BiMgPuO₆ [#163] by r²SCAN shifted to the HSE06 gap => refractive index at long wavelengths 2.50, electronic permittivity 6.25, refractive index at 589 nm 2.86, birefringence at long wavelengths 0.004, birefringence at 589 nm 0.172, onset of direct absorption at 1 per μm 2.34 eV
FePS [#14] by r2SCAN meta-GGA => quadrupole coupling size (S) 10.5 MHz, highest NQR line (S) 5.54 MHz
molybdenum(IV) telluride [#186] by r²SCAN+rVV10 => gap slope with pressure -108 meV/GPa, calculated gap slope with log volume 3.22 eV, calculated least direct gap slope with log volume -0.32 eV, hydrostatic bulk modulus 29.9 GPa [observed: MoTe2 (P63/mmc): bulk modulus 39.41 GPa (powder, synchrotron X-ray diffraction in a diamond anvil cell)]
SrAgTe2 [I4/mmm] by r²SCAN+rVV10 => plasma frequency 4.40 eV, rms Fermi velocity 14.1 ×10⁵ m/s, resistivity times mean free path 35.8 ×10⁻¹⁶ Ω m², lowest plasma frequency 0.08 eV, highest plasma frequency 5.38 eV, resistivity times mean free path along best axis 23.9 ×10⁻¹⁶ Ω m²
C₁₄H₁₈N₄O₄ [#14] by r²SCAN+rVV10 => distance to the next valence band 0.00 eV
TlBa₂YF₈ [#119] by r2SCAN meta-GGA => energy of formation -3.87 eV per atom
LiTlMoF₆ [#5] by HSE06 hybrid DFT => calculated least direct gap 2.32 eV
ordered Ba₀.₅Sr₀.₅As [#8] by r²SCAN+rVV10 => interband ε2 (0.5 eV) 0.74, interband ε2 (0.75 eV) 1.2, interband ε2 (1 eV) 1.7, interband ε2 (1.25 eV) 4.6, interband ε2 (1.5 eV) 5.5, interband ε2 (2 eV) 5.5
MnFe3Ga [P21/m] by r2SCAN meta-GGA => field gradient Vzz (Mn) 2.14 ×10²¹ V/m², field gradient's asymmetry (Mn) 0.40, quadrupole coupling size (Mn) 17.1 MHz, highest NQR line (Mn) 4.96 MHz, field gradient Vzz (Ga) 0.70 ×10²¹ V/m², field gradient's asymmetry (Ga) 0.19
CoBe₁₂ [#139] by r2SCAN meta-GGA => field gradient Vzz (Co) 0.39 ×10²¹ V/m², field gradient's asymmetry (Co) 0.00, quadrupole coupling size (Co) 3.98 MHz, highest NQR line (Co) 0.853 MHz
BeAl₂SiN₄ [#121] by r2SCAN meta-GGA => bulk modulus 219 GPa
NaLi2CoF6 [P1] by r²SCAN+U => field gradient Vzz (Na) 0.45 ×10²¹ V/m², field gradient's asymmetry (Na) 0.39, quadrupole coupling size (Na) 1.14 MHz, highest NQR line (Na) 0.586 MHz, field gradient Vzz (Co) 21.2 ×10²¹ V/m², field gradient's asymmetry (Co) 0.05